formula & symmetry & case & observed & functional & remark & result \\
\hline
B1 ScS & - & - & formation enthalpy -413 kJ/mol (powder, 298 K, mass-loss Knudsen effusion) & DFT (r2SCAN) & - & ΔH$_f$ -2.11 eV/atom \\
Eu2IBrF2 & P4mm & - & - & r2SCAN+rVV10 & the magnetic order is undecided & maximum local magnetic moment 6.78 μB; saturation magnetic polarisation J$_s$ 1.17 T; min(E$_{non}$-FM) − E$_{FM}$ 0.0 meV per magnetic atom \\
Mg$_4$Ni$_2$GeO$_8$ & I4/mmm, tetragonal & - & - & a study of an altermagnet's splitting in HSE06 (with r2SCAN+U's k-mesh correction) & from a coarse k-mesh & average altermagnetic splitting ⟨ΔE⟩ from HSE06 0.063 eV \\
AsHF$_6$ & P1, triclinic & - & - & r2SCAN+D4 & - & ΔH$_f$ -2.10 eV/atom \\
Mg$_6$PtO$_8$ & Fm-3m, cubic & - & - & r2SCAN+rVV10 & - & ΔH$_f$ -2.57 eV/atom \\
Ga$_6$Al$_2$S$_9$ & P3m1, trigonal & - & - & r2SCAN+rVV10 & - & V/N 21.1 Å^3/atom \\
LaYS$_4$ & Aea2, orthorhombic & - & - & r2SCAN+rVV10 & - & V/N 21.0 Å^3/atom \\
CeRh$_3$ & Pm-3m, cubic & - & - & DFT (PBE) & - & net spin moment 0.00 Bohr magnetons per atom \\
antiperovskite Rb$_3$AuO & - & - & - & DFT (PBE) & - & calculated bandgap energy 0.21 eV \\
RbNaS3 & Cmc21 & - & - & r2SCAN+rVV10 & - & ΔH$_f$ -0.89 eV/atom \\
HgF$_4$ & Cmce, orthorhombic & - & - & DFT (r2SCAN) & - & ΔH$_f$ -1.06 eV/atom \\
ErAl$_3$C$_3$ & P6$_3$/mmc, hexagonal & - & - & DFT (r2SCAN) & - & shear modulus μ 150.8 GPa; Young's modulus 350 GPa \\
BiCdSe$_2$Br & Pnma, orthorhombic & - & - & hybrid DFT (HSE06) & - & calculated direct band gap 2.20 eV \\
Hf2Cu5In & R-3m & - & - & DFT (r2SCAN) & - & ΔH$_f$ -0.16 eV/atom \\
VNiAs & Pnma, orthorhombic & - & - & DFT (PBE) & - & ΔH$_f$ -0.41 eV/atom \\
chalcopyrite AgInS$_2$ & I-42d, tetragonal & - & - & DFT (PBE) & - & ΔH$_f$ -0.44 eV/atom \\
BaCa(CO$_3$)$_2$ & R3m, rhombohedral & - & - & hybrid DFT (HSE06) & - & calculated direct band gap 5.98 eV \\
Cs$_2$FeO$_3$ & Cmcm, orthorhombic & double counting: following, kelvin: 600 & - & PBEsol+DMFT at 600 K & - & magnetic-ion contribution to the states at the poorer edge of that gap 0.0 % \\
MgSn$_2$F$_6$ & P2$_1$/c, monoclinic & - & - & hybrid DFT (HSE06) & - & calculated bandgap energy 4.80 eV \\
Zr$_2$Ti$_2$O$_7$ & P-1, triclinic & - & - & DFT (r2SCAN) & - & maximum local magnetic moment 0.61 μB; saturation magnetic polarisation J$_s$ 0.00 T; min(E$_{non}$-FM) − E$_{FM}$ -20 meV per magnetic atom \\
Ba$_4$CuO$_6$ & I4/mmm, tetragonal & - & - & DFT (r2SCAN) & - & V/N 17.2 Å^3/atom \\
Mn$_3$Co$_4$Ga & P4/mmm, tetragonal & - & - & DFT (r2SCAN) & - & V/N 11.4 Å^3/atom \\
zinc-blende CdS & F-43m, cubic & - & band gap 2.42 eV (sphalerite, 298 K) & hybrid DFT (HSE06) & - & calculated bandgap energy 2.14 eV \\
tetragonal CsN$_3$ & I4/mcm, tetragonal & - & - & DD-RSH-CAM with spin-orbit coupling & - & calculated E$_g$^dir − E$_g$ (DD-RSH-CAM) 0.04 eV \\